DFT results

Compound	Space group	System	Method	Result	observed
tetragonal barium carbide	-	-	PET-MAD (a learned potential that was trained on r2SCAN), at its own relaxed structure and not DFT's	volume per atom 23.2 Å^3/atom	-
Tm2S3	Ia-3	-	rVV10	length of lattice vector a 12.586 Å	a = 12.449 Å (θ, Mn2O3 type)
PrAlO3	R-3c	-	HSEsol	static k value 22.0	static permittivity = 23.2 (at microwave frequency)
orthorhombic La₃LuSe₆	Pnnm, #58	r2SCAN+rVV10 optimized structure	r2SCAN with spin-orbit coupling	theoretical band gap E_g 0.65 eV	band gap = 1.26 eV (powder, diffuse reflectance)
Nb₂CAs MAX phase	P6₃/mmc, #194	-	AM05	elastic stiffness coefficient c33 356 GPa; elastic stiffness coefficient c44 183 GPa; elastic stiffness coefficient c66 120 GPa	-
monoclinic lanthanum phosphate	P2₁/c, #14	-	DFT (LDA)	elastic stiffness coefficient c33 210 GPa; elastic stiffness coefficient c44 49.6 GPa; elastic stiffness coefficient c66 48.5 GPa	-
yellow-phase cesium tin iodide	-	-	DFT-PBEsol	volume per atom 42.7 Å^3/atom	volume = 43.59 Å³/atom (300 K, diffraction)
cubic dysprosium arsenide	Fm-3m, #225	-	revTPSS	length of lattice vector a 5.764 Å	a = 5.794 Å (NaCl type)
hexagonal yttrium orthoaluminate	-	-	MS2	formation energy from the elements -3.35 eV atom⁻¹	YAlO3 (perovskite, Pnma): formation enthalpy = -1813.4 kJ/mol (298 K)
TaMn2	P63/mmc	-	BLYP	length of lattice vector a 4.861 Å; c lattice constant 8.024 Å	a = 4.864, c = 7.943 Å (C14)
cubic strontium germanate	Pm-3m, #221	-	rev-vdW-DF2	volume per atom 11.2 Å^3/atom	SrGeO3 (C2/c): volume = 15.91 Å³/atom (293 K, diffraction)
cubic perovskite calcium zirconate	-	-	revPBE	length of lattice vector a 4.159 Å	a = 4.02 Å (diffraction)